Calculated properties

Task: estimate the r2SCAN result for monoclinic CClO2Pb [C2/m].
Answer: volume per atom 16.5 Å³/atom

Q: What does HSE06+D3(BJ) give for triclinic GaSe2 [P-1]?
A: The volume per atom is 24.2 Å³/atom.

Task: estimate the HISS result for rhombohedral ordered GaP0.6Sb0.4 [R3m].
Answer: volume per atom 23.1 Å³/atom

Task: estimate the optB88-vdW result for monoclinic PS2SeZn [C2/m].
Answer: volume per atom 21.5 Å³/atom

Task: estimate the SCAN+rVV10 result for orthorhombic HfLi2O3 [Cmmm].
Answer: volume per atom 10.3 Å³/atom

Task: estimate the HSE06 result for tetragonal Br5ClCs2Rh [I4mm].
Answer: volume per atom 35.6 Å³/atom

Task: estimate the PBEsol result for orthorhombic Au2Pd3Ti [Cmmm].
Answer: volume per atom 15.3 Å³/atom

Q: What does HSE06 give for cubic Mg3OZn [Pm-3m]?
A: The volume per atom is 15.3 Å³/atom.

Task: estimate the SG4 result for trigonal As2Cu2Nb [P-3m1].
Answer: volume per atom 15.9 Å³/atom

Q: What does MS-B86bl give for Ga3AlN4 [P-43m] (+1.6% biaxial strain in the (001) plane)?
A: The volume per atom is 11.5 Å³/atom.

Q: What does WC give for cubic AuInZr [F-43m]?
A: The volume per atom is 22.1 Å³/atom.

Task: estimate the r2SCAN+rVV10 result for trigonal S2Te4Ti3 [P3m1].
Answer: volume per atom 24.8 Å³/atom

Q: What does LDA give for cubic Ag3BiSe4 [P-43m]?
A: The volume per atom is 27.2 Å³/atom.

Q: What does HSE06 give for SrPtCuZn [R3m]?
A: The volume per atom is 21.9 Å³/atom.

Task: estimate the LDA result for MgCN2 [R-3m] (+1% uniaxial strain along [0001]).
Answer: volume per atom 10.4 Å³/atom

Q: What does PBEsol give for tetragonal CuTi2V [P42/mmc]?
A: The volume per atom is 14.0 Å³/atom.

Q: What does LAK give for tetragonal BrCl3CsMgRb [I4mm] ((001)-plane biaxial strain: +3%)?
A: The volume per atom is 32.3 Å³/atom.

Q: What does PBEsol give for hexagonal Ba3Ga4Si4Sr [P-6m2] ([0001] axis strained uniaxially by -1.5%)?
A: The volume per atom is 25.0 Å³/atom.

Q: What does rev-vdW-DF2 give for hexagonal SiSrZn [P63/mmc]?
A: The volume per atom is 23.8 Å³/atom.

Q: What does PBEsol give for costibite CoSSb?
A: The volume per atom is 16.5 Å³/atom.
Measurements on it find a volume of 17.15 Å³/atom (diffraction).

Task: estimate the r2SCAN+D3(BJ)-ATM result for cubic Ag3KSe4Zr [P-43m].
Answer: volume per atom 29.8 Å³/atom

Task: estimate the PBEsol result for MgZrIrCo [F-43m] (+3% biaxial strain in the (110) plane).
Answer: volume per atom 15.7 Å³/atom

Q: What does HSE06 give for WPt2Co [Cmmm]?
A: The volume per atom is 14.7 Å³/atom.

Q: What does SCAN+rVV10 give for Li2AuI [Fm-3m]?
A: The volume per atom is 21.3 Å³/atom.

Task: estimate the optB88-vdW result for tetragonal CaO4W [I41/a] ([001] axis strained uniaxially by +1%).
Answer: volume per atom 13.3 Å³/atom
When unstrained CaO4W (I41/a) is measured, the volume is 13.02 Å³/atom (298 K, diffraction).

Q: What does r2SCAN+SOC give for BaCaPF [P4/nmm]?
A: The volume per atom is 25.8 Å³/atom.

Task: estimate the HSE06+D3 result for rhombohedral AlSe [R-3m].
Answer: volume per atom 25.5 Å³/atom

Q: What does N12 give for orthorhombic Mg3S4Sc [Cmmm]?
A: The volume per atom is 16.9 Å³/atom.

Q: What does SevenNet-l3i5 (machine-learned potential) give for orthorhombic B2FeMn [Amm2]?
A: The volume per atom is 7.9 Å³/atom.

Task: estimate the LDA result for cubic spinel CdIn2O4.
Answer: volume per atom 13.5 Å³/atom
In experiments on it, the volume is 13.75 Å³/atom (diffraction).

Q: What does r2SCAN give for tetragonal AlAs2In2N [I-4m2]?
A: The volume per atom is 21.8 Å³/atom.

Q: What does PET-OMat-S (machine-learned potential) give for monoclinic As4Li6LuY [C2/m] ((100)-plane biaxial strain: +1%)?
A: The volume per atom is 17.6 Å³/atom.